DFT (PBEsol) predicts that LiN3 [C2/m, no. 12] has an atomic volume of 11 Å³/atom.

rVV10+SOC predicts that La2Ru2Ir2As3P [C2, no. 5] has an atomic volume of 20 Å³/atom.

r2SCAN+rVV10 predicts that SnPb2O4 [P1, no. 1] has an atomic volume of 18 Å³/atom.

EAM (force field) gives FeCoPt6 [Fm-3m, no. 225] an atomic volume of 14 Å³/atom.

MACE-MPA-0 (machine-learned potential) predicts that FePt2 [I4/mmm, no. 139] has an atomic volume of 15 Å³/atom.

PET-OMat-S (machine-learned potential) predicts that Ti3Hf [Cmcm] has an atomic volume of 19 Å³/atom.

SOGGA gives Ra4Mg4Sb3PH4 [P3m1, no. 156] an atomic volume of 25 Å³/atom.

DFT (PBEsol) gives VPd2Cu [Cmmm, no. 65] an atomic volume of 13 Å³/atom.

PET-OMAD-S (machine-learned potential) predicts that Ag2Se [Pnma] has an atomic volume of 19 Å³/atom. As measured, Ag2Se (P212121) has a volume of 19.86 Å³/atom (290 K, diffraction).

DFT (PBEsol) gives VCr2Rh5 [I4/mmm, no. 139] an atomic volume of 13 Å³/atom.

HSE06 hybrid DFT predicts that Y3InIr4O14 [R-3m] has an atomic volume of 12 Å³/atom.

r2SCAN meta-GGA gives ZrIr6Al5 [Cmmm] an atomic volume of 14 Å³/atom.

DFT (PBEsol) predicts that SrCoO6At [P312, no. 149] has an atomic volume of 14 Å³/atom.

r2SCAN meta-GGA gives Ti2Ni3Cu [P-3m1, no. 164] an atomic volume of 12 Å³/atom.

PET-OMat-S (machine-learned potential) gives NaCN phase III an atomic volume of 17 Å³/atom.

DFT (PBEsol) gives Ag4Al3InSe8 [C2] an atomic volume of 25 Å³/atom.